| compound | symmetry | case | method | remark | result | measured |
|---|---|---|---|---|---|---|
| delta-TiH<sub>2</sub> | Fm-3m | - | PET-OMat-S (machine-learned potential) | - | energy of formation -0.51 eV/atom | formation enthalpy = -140 kJ/mol, or -0.483 eV per atom |
| Fe<sub>3</sub>Ag | Pm-3m | - | AM05 | - | net moment 1.92 μB/atom | - |
| Na4I3F | Pm-3m | - | GGA-PBEsol | - | bulk modulus 19 GPa | - |
| rock-salt ScSb | Fm-3m | under biaxial strain of -1% in the (110) plane | MACE-MPA-0 (machine-learned potential) | - | energy relative to the unstrained cell 2.091 meV/atom; mean in-plane stress, positive in tension -1.334 GPa | - |
| Nb2ZrTiN4 | P4mm | - | GGA-PBEsol | - | bulk modulus 302 GPa | - |
| zinc-blende GaP | - | P = 2 GPa | PW91 | - | mean electron mass 0.31 m_e | GaP (F-43m): electron mass = 0.25 m_e (n-type, cyclotron mass, B along [100], pulsed-field cyclotron resonance) |
| LuNiC<sub>2</sub> | Amm2 | constrained to the LaNiC<sub>2</sub> lattice | r²SCAN | - | density of states within about 0.2 eV of the Fermi level 0.255 states/eV per atom; mean Fermi velocity 4.731 10⁵ m/s; Drude plasma energy (mean over directions) 3.473 eV; resistivity times mean free path, ρλ (mean over directions) 20.57 10⁻¹⁶ Ω m² | - |
| inverse perovskite Sc<sub>3</sub>InC | - | - | GGA-PBEsol | without LO-TO splitting | top optical phonon 451 cm-1 | - |